Computed values

At the GGA-PBEsol level, Hf1 N4 Nb2 Ta1 (space group P3m1) (ordered P3m1 structure with 20% unlike-atom pairs) (remark: doubtful: it includes the strain energy of another functional's geometry) shows an energy relative to the P-6m2 order with 40% unlike pairs of -4.840 meV/atom.

According to PW91, C1 N1 Zr2 (space group C2/m) (+3.6% (001) biaxial strain) has a density of states within about 0.2 eV of the Fermi level of 0.281 states/eV per atom.

According to MACE-MPA-0 (machine-learned potential), Mg4 O8 Si1 Sn1 (space group P3m1) (remark: without LO-TO splitting) has a highest zone-center phonon frequency of 853 cm-1.

According to vdW-DF-cx, BaY2Ta2O9 (space group I4/mmm) (at 4 GPa) has a mean electron effective mass of 0.41 m_e.

According to r²SCAN, N2 Ta1 W1 (space group Pmm2) (ordered Pmm2 structure with 50% unlike-atom pairs) (remark: doubtful: it includes the strain energy of another functional's geometry) has an energy relative to the Pmm2 order with 33% unlike pairs of -8.885 meV/atom.

According to GGA-PBE, a 2D sheet of Mo1 Se1 Te1 has a theoretical band gap of 1.27 eV.

At the GGA-PBE level, Mo1 W1 (space group Cmme) (remark: without LO-TO splitting) shows a highest zone-center phonon frequency of 247 cm-1.

At the GFN1-xTB (tight binding) level, Nb2Mo2Se5S (space group Pm) (+1.6% biaxial strain in the (001) plane) shows a density of states within about 0.2 eV of the Fermi level of 0.505 states/eV per atom, an energy relative to the unstrained cell of 3.566 meV/atom and a mean in-plane stress, positive in tension of 1.675 GPa.

According to GGA-PBE, TiSi2O6 (space group C2) (-1.5% biaxial strain in the (001) plane) has a longest distance from O to its first shell of neighbours of 1.816 Å and a strain normal to the (001) plane of 0.315 %.

According to GGA-PBE, Ge2 Si3 Sn3 (space group R3m) (pressure: 2 GPa) has a volume of 26.2 Å³/atom.

According to revPBE, Ge1 Ni2 Si1 (space group Pmn21) (remark: doubtful: it includes the strain energy of another functional's geometry) has a formation energy of -0.35 eV/atom.

According to HSE, Ge2 Sc2 Te5 (space group P-3m1) has a theoretical smallest direct gap of 1.130 eV.

At the PBE+D3 level, Al1 As3 In3 N1 (space group P3m1) shows a lowest optical phonon at the zone centre (negative if imaginary) of 30.53 cm⁻¹.

According to PET-OMat-S (machine-learned potential), LiScS2 (space group R-3m) has a shear modulus (Hill average) of 34.54 GPa, a Young's modulus (Hill average) of 85.49 GPa, an elastic constant C11 of 126.8 GPa, an elastic constant C12 of 32.99 GPa, an elastic constant C13 of 23.94 GPa and an elastic constant C33 of 84.84 GPa.

At the MACE-MPA-0 (machine-learned potential) level, cuprite red copper oxide shows a volume of 13.2 Å³/atom. As measured, Cu2O (Pn-3m) has a volume of 12.97 Å³/atom (diffraction).

According to PET-OMAD-S (machine-learned potential), Al1 Ge2 La2 Pt1 (space group Imm2) has a formation energy of -0.93 eV/atom.

At the revPBE level, SiC (space group P-6m2) shows a theoretical band gap of 0.00 eV. When SiC (4H, P63mc) is measured, the band gap is 3.26 eV (below 5 K).

According to PET-MAD-S 1.6 (machine-learned potential), Pb3 S1 Te2 (space group I4/mmm) (uniaxial [001] strain of +2.4%) has a volume of 33.0 Å³/atom.

At the GGA-PBE level, Hf1 O4 Zr1 (space group P2/c) (remark: without LO-TO splitting) shows a highest zone-center phonon frequency of 767 cm-1.

At the PET-OMAD-S (machine-learned potential) level, NaCl-type zirconium monoarsenide (+1% (001) biaxial strain) shows a volume of 20.1 Å³/atom. Experimentally, unstrained ZrAs (P63/mmc) has a volume of 20.16 Å³/atom (diffraction).

According to HSE06@PBE, As1 Bi3 Ca2 Mg4 (space group Cm) (uniaxial [001] strain of +1.2%) has a theoretical band gap of 0.95 eV.

At the HSE06@PBE level, In4 Mg1 O8 Zn1 (space group F-43m) shows a theoretical band gap of 3.14 eV.

At the PET-OMat-S (machine-learned potential) level, Mg1 S1 Se1 Zn1 (space group Pmm2) (uniaxial [001] strain of +1%) shows an energy relative to the unstrained cell of 0.326 meV/atom and a uniaxial stress, positive in tension of 0.438 GPa.

According to GGA-PBE, Ge3 Pd4 Si1 (space group R3) has a density of states at the Fermi level of 0.333 states/eV per atom.